[PBEsol] Zr6RuAlC4 (P-6m2) (remark: without LO-TO splitting): ω_max(Γ) = 604 cm-1
[PBEsol] chalcopyrite copper indium selenide, at p = 4 GPa (remark: without LO-TO splitting): ω_max(Γ) = 235 cm-1 [observed: CuInSe2 (I-42d) at ambient pressure: highest zone-centre phonon 212 cm⁻¹ (unpolarised far-infrared reflectivity)]
[PBEsol] MgPbSn2S3Se (Pm) (remark: without LO-TO splitting): ω_max(Γ) = 239 cm-1
[PBEsol] LiAuTe (F-43m) (remark: without LO-TO splitting): ω_max(Γ) = 234 cm-1
[HSE06] half-Heusler MgPtSb (F-43m), biaxial ε_∥ = +1%, (110) plane (remark: without LO-TO splitting): ω_max(Γ) = 239 cm-1
[HSE06] CaHfTiPt2 (I-4m2) (remark: without LO-TO splitting): ω_max(Γ) = 257 cm-1
[PBEsol] Fe3PbSb2 (P-6m2) (remark: without LO-TO splitting): ω_max(Γ) = 225 cm-1
[PBEsol] Rb2BaMgSb2 (P-4m2) (remark: without LO-TO splitting): ω_max(Γ) = 167 cm-1
[HSE06] HfNi2P2 (I4/mmm) (remark: without LO-TO splitting): ω_max(Γ) = 510 cm-1
[HSE06] ZnGa3 (P-6m2), in the unit cell of ZnAl3 (remark: without LO-TO splitting): ω_max(Γ) = 187 cm-1
[PBEsol] CrNi3S4 (P-43m) (remark: without LO-TO splitting): ω_max(Γ) = 465 cm-1
[PBEsol] ZrCoGe2 (P4/nmm) (remark: without LO-TO splitting): ω_max(Γ) = 312 cm-1
[MACE-MPA-0 (machine-learned potential)] TiV3Mo2C3 (P3m1) (remark: without LO-TO splitting): ω_max(Γ) = 595 cm-1
[LDA] barium fluosilicate (R-3m), uniaxial strain ∥ [0001]: +3%, transverse dimensions constant (remark: without LO-TO splitting): ω_max(Γ) = 720 cm-1
[LDA] HfRh2Zn (P4/mmm) (remark: without LO-TO splitting): ω_max(Γ) = 239 cm-1
[SevenNet-0 (machine-learned potential)] RuPt2 (P-3m1) (remark: without LO-TO splitting): ω_max(Γ) = 252 cm-1
[MACE-MPA-0 (machine-learned potential)] Hf2Pb (Cmcm), in the unit cell of Ti2Pb (remark: without LO-TO splitting): ω_max(Γ) = 188 cm-1
[PET-MAD-S 1.6 (machine-learned potential)] CdZrAg (P63/mmc) (remark: without LO-TO splitting): ω_max(Γ) = 204 cm-1
[PBEsol] TiZr3Mo2C3 (P3m1) (remark: without LO-TO splitting): ω_max(Γ) = 621 cm-1
[PBEsol] Cs2Rb2NaAg3S4 (Fmm2) (remark: without LO-TO splitting): ω_max(Γ) = 239 cm-1
[PET-MAD-S 1.6+D3(BJ) (machine-learned potential)] GaBP2 (R3m) (remark: without LO-TO splitting): ω_max(Γ) = 724 cm-1
[LDA] platinum monosilicide (Pm-3m), in the unit cell of RuSi (remark: without LO-TO splitting): ω_max(Γ) = 238 cm-1
[PBEsol] Mn2Co3Al (Cmmm), biaxial ε_∥ = +0.75%, (100) plane (remark: without LO-TO splitting): ω_max(Γ) = 383 cm-1
[r²SCAN] BaAu2TiTe4 (I222) (remark: without LO-TO splitting): ω_max(Γ) = 279 cm-1